Computed values

1. PdSO4 in C2/c, interstitial H, in the growth that favours it most: r2SCAN with HSE06 band edges midgap formation energy 1.40 eV
2. α-MgH2 in P4_2/mnm, (101) facet, top layer H, then Mg, from the bulk band edges: r²SCAN EA 2.05 eV
3. Cd2 Mg1 Te3 in Cc, H_i, in the growth that favours it most: r2SCAN+rVV10 with HSE06 band edges formation energy in the +1 charge state with the Fermi level at the valence band maximum 1.03 eV, formation energy in the -1 charge state with the Fermi level at the valence band maximum 3.21 eV
4. Mg2 Pt1 in I4/mcm, (100) facet, top layer Pt, then Mg: r²SCAN E_vac − EF 4.46 eV
5. CsCl-type RuGa: r²SCAN V/N 13.5 Å^3/atom [expt.: volume = 13.64 Å³/atom (diffraction)]
6. Mn1 Si2 Ti1 in Pbam, (100) facet, top layer Ti3Si2, then 2 Si: r²SCAN outward displacement of the outermost Ti atoms relative to the slab centre -0.18 Å, outward displacement of the outermost Si atoms relative to the slab centre 0.07 Å
7. Cl1 O2 Ta1 in Cmcm: r2SCAN+rVV10 E_exf 15.7 meV/Å^2, energy of exfoliation 27 meV atom⁻¹, ionization potential (IP) of the isolated layer 8.48 eV, χ (monolayer) 5.59 eV
8. Br6 Ca1 Mg1 Rb2 in Fm-3m: r2SCAN+rVV10 nearest-neighbour bond length d(Mg–Br) 2.64 Å, nearest-neighbour bond length d(Ca–Br) 2.82 Å, nearest-neighbour bond length d(Rb–Br) 3.86 Å
9. beta-Si3N4, O_i–C_Si complex: PBE0 (remark: C_Si–O_i(0) can rearrange into a lower defect; C_Si–O_i can rearrange into a lower defect) (-2/0) defect level above the top of the valence band 3.05 eV
10. LaY2TaO7 in Cmcm, (110) surface, ending in half a plane of O over 2 O and Y, from the bulk band edges: HSE06 EA 1.79 eV
11. B4 O7 Sn1 in Pmn2_1, V_O, site 4b at 0.14 0.73 0.77, in the growth that favours it most: r2SCAN with HSE06 band edges (remark: further charges may be stable) midgap formation energy 3.08 eV
12. diamond-cubic Ge, diffusion of interstitial aluminum, 1+ charge state: RPA+ on HSE06's orbitals (remark: HSE06's gap at that k-point is only 0.41 eV in one structure, and the RPA is unsure at small gaps; The program warned of gap_may_close) 3D migration barrier 1.11 eV
13. bixbyite In2O3 in Ia-3, Ti_In–N_O complex: HSE06 (remark: N_O–Ti_In(+5) may not be converged; N_O(+5) may not be converged) complex binding energy for Fermi level at the host's own trapped hole's level (energy released on pairing) -1.23 eV
14. sinoite (Si2N2O), V_Si–V_O complex: HSE06 (remark: v_O–v_Si(-3) may not be converged) net spin moment at charge -3 1 μB
15. N3 V1 Zn2 in Cmc2_1, Li_Zn: HSE06 (-1/0) defect level above the top of the valence band 0.06 eV, (-1/0) defect level below the bottom of the conduction band 2.29 eV
16. As3 Cu1 Ge2 in Cc, (010) facet, top layer CuGeAs2, then Ge2As2: r²SCAN E_vac − EF 4.77 eV